DFT results

Sr2GaVO6 (Fm-3m) was studied in DFT (PBEsol), where its V/N equals 11.3 Å³ per atom.

Ge$_{5}$Si (P3m1, No. 156) (at 1.5 GPa) was studied in Tersoff (force field), where its lowest optical phonon frequency at Γ (imaginary shown as negative) equals 94.20 cm^-1.

Within DFT-LDA, TiO (P4$_{2}$/mmc, No. 131) (at 10 GPa) is found to have a V/N of 11.2 Å³ per atom. Experimentally, TiO (Fm-3m) at ambient pressure has a volume of 9.89 Å³/atom (diffraction).

SbSeBr (Pnma, No. 62) was studied in MACE-MPA-0+D3(BJ) (machine-learned potential), where its formation energy equals -0.60 eV/atom.

Pb3CdS4 (R-3m) (+3% biaxial strain in the (0001) plane) was studied in DFT (PBE), where its a equals 4.283 Å, its cell parameter along the c axis equals 39.47 Å, its density equals 6.849 g/cm³, its mean nearest-neighbour distance equals 2.948 Å, its minimum first-shell distance around Pb equals 3.008 Å and its longest Pb bond length in the first coordination shell equals 3.021 Å.

InN (+1.5% biaxial strain in the (0001) plane) was studied in PET-OMAD-S (machine-learned potential), where its lowest optical phonon frequency at Γ (imaginary shown as negative) equals 80.73 cm^-1.

rhombohedral TiCoRu3Si10 (R3m, no. 160) was studied in AM05, where its DOS within ~0.4 eV of E$_{F}$ equals 0.420 states/eV per atom.

Within LAK, alpha-V$_{2}$O$_{5}$ (Pmmn, No. 59) is found to have a computed electronic band gap of 2.01 eV. Experiment gives it an optical gap of 2.31 eV (powder, diffuse reflectance).

Within DFT-LDA, MgFeO3 (R-3) (-1% uniaxial strain along [0001]) is found to have a net magnetization of 0.40 μB per atom.

ZnO (-0.75% uniaxial strain along [11-20]) was studied in DFT (PBEsol) (remark: without LO-TO splitting), where its maximum zone-center phonon frequency (no LO-TO splitting) equals 532 cm^-1. When ZnO (P63mc) is measured, the highest zone-centre phonon is 552 cm⁻¹ (the silent B1 mode, at 10 K, by inelastic neutron scattering, on a single crystal).

YCd$_{3}$ (Fm-3m, No. 225) (at 2 GPa) was studied in DFT (PBEsol), where its V/N equals 21.3 Å³ per atom. In experiments on YCd3 (Fm-3m) at ambient pressure, the volume is 25.45 Å³/atom (diffraction).

Fe$_{2}$CoPt (Pmm2, No. 25) (-0.8% biaxial strain in the (001) plane) was studied in DFT (PBE), where its a equals 2.777 Å, its cell parameter along the b axis equals 5.657 Å, its cell parameter along the c axis equals 9.692 Å, its density equals 11.97 g/cm³, its mean nearest-neighbour distance equals 2.477 Å and its minimum first-shell distance around Co equals 2.408 Å.

Within PET-OMat-S (machine-learned potential), ZrNiSi$_{2}$ (Pmn2$_{1}$, No. 31) is found to have a formation energy of -0.63 eV/atom.

rock-salt ZrN was studied in vdW-DF2, where its DOS within ~0.2 eV of E$_{F}$ equals 0.372 states/eV per atom and its average Fermi velocity equals 9.364 10⁵ m/s.

In$_{2}$GaTe$_{2}$Se (Immm, No. 71) (+1.5% uniaxial strain along [010]) was studied in PBEsol+D3(BJ), where its DOS within ~0.2 eV of E$_{F}$ equals 0.362 states/eV per atom.

Bi4AsO4Br (C2/m) (at 0.5 GPa) was studied in PET-MAD-S 1.6+D3(BJ) (machine-learned potential), where its V/N equals 18.8 Å³ per atom.